- AlBaSi [P-6m2], point defect Sr_{Ba}, 1-in-8 replacement: revTPSS (remark: doubtful: it includes the strain energy of another functional's geometry) substitution energy E_sub 0.05 eV
- NiSb2, (100)-oriented film, around 10 Å in thickness: DFT-PBE average DOS within approximately ±0.2 eV of the Fermi level 0.352 states/eV per atom
- BaSrRh4Ge4 [C2/m], (010) surface, 6.3 Å film: DFT-PBE vacuum work function 3.58 eV
- GeBi2Te4 [R-3m], freestanding sheet, thickness 1 layer: DFT-PBEsol calculated energy band gap 0.94 eV [observed: bulk GeBi2Te4 (trigonal, R-3m): band gap = 0.19 eV]
- Li2TeO3 [C2/c], sheet, 2 layers: PBE+D3(BJ) electron affinity 2.10 eV
- 3R-MoTe2: rev-vdW-DF2 E_form -0.22 eV atom⁻¹ [observed: MoTe2 (P21/m): formation enthalpy = -84 kJ/mol (powder, 298.15 K, quoted from O'Hare and Hope)]
- InBP2 (11-20) [R3m], film thickness 5.4 Å: DFT-PBE electron affinity 4.04 eV
- ordered W0.5Mo0.5Se2 [Cm]: PBE+D3(BJ) mean layer spacing 6.343 Å
- Li2TaNbO6 [R-3]: vdW-DF-C09 (remark: doubtful: it includes the strain energy of another functional's geometry) E_form -2.87 eV atom⁻¹
- L12 Au3Ni (111), film thickness 4.6 Å: DFT-PBE (remark: doubtful: it includes the strain energy of another functional's geometry) surface energy σ 0.77 J/m²
- PtTe [R-3m], neutral Te interstitial, 28-atom cell, Pt-rich: r2SCAN+rVV10 E_f 2.53 eV
- AlYO3 [R-3c]: DFT-r2SCAN (remark: doubtful: the cell is unstable against strain in DFT) Hill shear modulus 117.0 GPa, E_Hill 296.1 GPa, C11 376.6 GPa, C12 189.5 GPa, C13 94.82 GPa, C33 393.2 GPa
- In2Ga2AlAs5 [Imm2], (100) surface, 8.2 Å film: DFT-PBEsol surface energy σ 0.63 J/m²
- NbYBe2Si2 [P-3m1], neutral point defect Be_{Si}, 24-atom host supercell: DFT-PBE average outward movement of the atoms coordinating the defect site -0.067 Å, largest displacement of a host atom 0.070 Å
- ilmenite FeTiO3 [R-3], point defect Ni_{Fe}, 1-in-8 replacement: DFT-PBEsol lattice parameter a 5.015 Å, c-axis length 13.86 Å, ⟨dNN⟩ (dopant site, 6-fold coordination) 2.062 Å, relative change in volume per atom -0.131 %
- In3Sc2YN6 [C2/m]: SevenNet-l3i5+D3(BJ) (machine-learned potential) mean atomic volume 12.6 A^3/atom
- ordered AlSe0.5S0.5, freestanding sheet: DFT-r2SCAN electron affinity 3.91 eV
- BiSnSbTe4 [R3m], freestanding sheet, thickness 1 layer: DFT (LDA) ionization energy 5.24 eV
- rhombohedral V2O3 (0001), film thickness 4.7 Å: DFT-PBEsol vacuum work function 3.25 eV [observed: V2O3 (R-3c): work function = 4.9 eV (photoemission spectroscopy)]
- CuAu-type BiNa (101), film thickness 11.3 Å: r2SCAN+rVV10 vacuum work function 3.51 eV
- Ta2O5 (100) [Pmmn], film thickness 3.8 Å: HSE06@PBE electron affinity 3.11 eV [observed: Ta2O5 (phase not stated): electron affinity = 3.3 eV]
- ZrTe2 [P-3m1], freestanding sheet, 3L: PBE+D3(BJ) cleavage energy Ecl 0.60 J/m²
- WMoTe4 [Cm], sheet, 2 layers: rev-vdW-DF2 (remark: doubtful) electron affinity 3.92 eV
- BiSb5Te9 [P1], neutral point defect Va_{Te} (site 6 of 9), 30-atom host supercell: DFT-HSE06 calculated largest eigenvalue gap in the neighborhood of the Fermi level 0.607 eV, calculated ε(lowest unoccupied) − ε(highest occupied) 0.607 eV